Calculations on ZnCaO2 (#115) with PBE+D3(BJ) yield a hole conductivity effective mass (directional harmonic mean) of 1.885 m_e. With MACE-MPA-0 (machine-learned potential), we obtain for CsCl-type AlSc (-1.5% biaxial strain in the (001) plane) an average volume per atom of 19.3 Å³/atom. As measured, GaP (F-43m) has a volume of 20.24 Å³/atom (diffraction). Calculations on cubic GaP with SCAN yield an average volume per atom of 20.5 Å³/atom. Calculations on AlBi2ScO6 (#146) with hybrid DFT (HSE06) yield a theoretical band gap of 4.09 eV. With DFT (PBEsol), we obtain for SnTiPbBaO6 (#131) (remark: doubtful) a hole conductivity effective mass (directional harmonic mean) of 0.944 m_e. Experiment gives FePt (P4/mmm) an ordered moment of 2.8 μB (for Fe, by neutron diffraction, on a bulk sample). With DFT (PBE), we obtain for L10 FePt (#123) an electronic DOS in a window of about ±0.2 eV centered on the Fermi energy of 0.671 states/eV per atom, a mean carrier speed at the Fermi energy of 5.010 10⁵ m/s, a spin polarization near the Fermi level of -41.43 % and a largest atomic spin magnetic moment of 2.938 μB. Calculations on KLiBi2O6 (R3m) with DFT (PBE) yield a wavenumber of the lowest-lying optical phonon at the Brillouin zone centre (negative if imaginary) of -118.2 cm-1. Calculations on ordered Rb0.5K1.5Se (#191) with DFT (PBEsol) (remark: without LO-TO splitting) yield a highest optical phonon frequency at Γ of 167 cm-1.